Computed values

Q: What does non-SCC DFTB (tight binding) give for SiO2 [P6222] (+3% biaxial strain in the (11-20) plane)?
A: The volume is 13 Å³/atom.
In the lab, unstrained SiO2 (P6222) shows a volume of 13.23 Å³/atom (diffraction).

Task: estimate the PBEsol result for MgCd2ZnO4 [Pm] (-0.8% biaxial strain in the (100) plane).
Answer: volume 14 Å³/atom

Task: estimate the rev-vdW-DF2 result for GeBi2Sb2Se7 [P-3m1].
Answer: volume 27 Å³/atom

Task: estimate the PBE result for CrCoSi6As6 [P21].
Answer: volume 18 Å³/atom

Task: estimate the PET-MAD-S 1.6 (machine-learned potential) result for ordered Sc0.5In0.5N [P3m1].
Answer: volume 12 Å³/atom

Q: What does PBEsol give for GaAlNSb [Pmm2]?
A: The volume is 18 Å³/atom.

Q: What does SevenNet-l3i5+D3(BJ) (machine-learned potential) give for ordered InSe0.75S0.25 [Pm]?
A: The volume is 29 Å³/atom.

Q: What does PBEsol give for KMgP [P4/nmm] (-3% isotropic strain within the (110) plane)?
A: The volume is 23 Å³/atom.

Q: What does PBE+D3(BJ) give for Pt4S3Se3Te2 [Pm] (ε_[100] = +3%, uniaxial)?
A: The volume is 20 Å³/atom.

Task: estimate the PBE+D3(BJ) result for AlB5As6 [Amm2].
Answer: volume 19 Å³/atom

Q: What does PW91 give for ordered Cd0.5Zn0.5O [Pmc21] (ε_[100] = +1%, uniaxial)?
A: The volume is 14 Å³/atom.

Task: estimate the EAM (force field) result for Fe4Co5Ni [P4/mmm] (+3% uniaxial strain along [100]).
Answer: volume 11 Å³/atom

Q: What does non-SCC DFTB (tight binding) give for willemite-II silicon nitride (ε_[001] = +3%, uniaxial)?
A: The volume is 10 Å³/atom.
In the lab, unstrained Si3N4 (P63/m) shows a volume of 10.42 Å³/atom (diffraction).

Q: What does PET-OMAD-S (machine-learned potential) give for Bi2O3 [P-3m1] (at 1.5 GPa)?
A: The volume is 15 Å³/atom.
Measurements on Bi2O3 (P-421c) at ambient pressure find a volume of 16.88 Å³/atom (diffraction).

Q: What does PET-OMAD-S (machine-learned potential) give for PbCd5Se6 [P3m1]?
A: The volume is 30 Å³/atom.

Task: estimate the r²SCAN result for Cd2ZnS3 [I-4m2] (ε_[100] = +3%, uniaxial).
Answer: volume 24 Å³/atom

Task: estimate the MACE-MPA-0+D3(BJ) (machine-learned potential) result for rhombohedral BTO [R3m].
Answer: volume 13 Å³/atom
Experimentally, it has a volume of 12.83 Å³/atom (diffraction).

Task: estimate the LDA result for Mg2AsCl [R3m].
Answer: volume 26 Å³/atom

Task: estimate the PBE result for h-magnesia (ε_[0001] = +0.75%, uniaxial).
Answer: volume 11 Å³/atom
As measured, unstrained MgO (Fm-3m) has a volume of 9.34 Å³/atom (296 K, diffraction).

Task: estimate the PBEsol result for B2 CuPd [Pm-3m].
Answer: volume 13 Å³/atom
In the lab, it shows a volume of 13.34 Å³/atom (diffraction).

Task: estimate the SevenNet-l3i5 (machine-learned potential) result for MgMn4O8 [R-3m].
Answer: volume 12 Å³/atom

Task: estimate the PBE result for titanium aluminum carbide 312 MAX phase.
Answer: volume 13 Å³/atom

Q: What does LDA give for TaWMoP3 [P3m1] (ε_[0001] = +1.5%, uniaxial)?
A: The volume is 14 Å³/atom.

Task: estimate the SevenNet-0 (machine-learned potential) result for TeMoO6 [P4/mbm].
Answer: volume 13 Å³/atom

Task: estimate the PBE result for silicon carbide [Amm2].
Answer: volume 11 Å³/atom
Measurements on SiC (R3m) find a volume of 10.34 Å³/atom (diffraction).

Q: What does PBEsol give for half-Heusler ScNiSb [F-43m]?
A: The volume is 18 Å³/atom.

Q: What does Stillinger-Weber (force field) give for Hg5Se2Te3 [R3m] (+2% biaxial strain in the (001) plane)?
A: The volume is 32 Å³/atom.

Q: What does PET-OMAD-S (machine-learned potential) give for YSc3P4 [R-3m]?
A: The volume is 19 Å³/atom.

Q: What does PBE give for zirconium orthosilicate [Pmma]?
A: The volume is 23 Å³/atom.
Experiment gives ZrSiO4 (I41/amd) a volume of 10.94 Å³/atom (diffraction).

Task: estimate the LDA result for MoAg [Cmmm].
Answer: volume 15 Å³/atom

Task: estimate the MACE-MPA-0 (machine-learned potential) result for Ca3Au8 [Im-3m] (external pressure of 4.5 GPa).
Answer: volume 22 Å³/atom

Q: What does EAM (force field) give for TiTa [P-3m1]?
A: The volume is 18 Å³/atom.